With PBEsol+DMFT at 600 K with a fixed double counting, paramagnetic, we obtain for BaFeZnP2 [P4/nmm] (double counting: fixed, kelvin: 600) a paramagnet's gap by DMFT of 0.0 eV, a mass enhancement by DMFT of 1.70, an electronic heat capacity coefficient γ by DMFT, per formula unit of 8.6 mJ/(mol K²), a paramagnet's largest lasting local moment along one axis by DMFT of 0.60 μB and a largest instantaneous local moment along one axis by DMFT of 1.92 μB.
Calculations on NiFeLa2Si2 [P4/nmm, no. 129] (double counting: fixed, kelvin: 600) with PBEsol+DMFT at 600 K with a fixed double counting, paramagnetic yield a paramagnet's gap by DMFT of 0.0 eV, a mass enhancement by DMFT of 1.30, an electronic heat capacity coefficient γ by DMFT, per formula unit of 14.9 mJ/(mol K²), a paramagnet's largest lasting local moment along one axis by DMFT of 0.60 μB and a largest instantaneous local moment along one axis by DMFT of 1.89 μB.
With HSE, we obtain for famatinite-type In0.25Ga0.75N a calculated least direct gap of 2.15 eV. Experimentally, In0.25Ga0.75N (alloy, P63mc) has a band gap of 2.55 eV (film, 105 nm, 295 K, optical transmission).
With r²SCAN, we obtain for GeMoO4 [Cc, no. 9] a magnetic moment of 0.00 μB/atom.
Calculations on CO2 [Ima2, no. 46] with optB86b-vdW yield a formation energy of -1.10 eV/atom.
Calculations on V4PtN3 [P6_3/mmc, no. 194] with r²SCAN yield a shear modulus of 129.3 GPa and a Young's modulus of 333 GPa.
With r2SCAN+rVV10, we obtain for Bi2SbSe5 [P-3m1] a magnetic moment of 0.00 μB/atom.
With r2SCAN+rVV10, we obtain for ordered Hg0.25Cd0.75Te [Pmn2_1, no. 31] a formation energy of -0.42 eV/atom.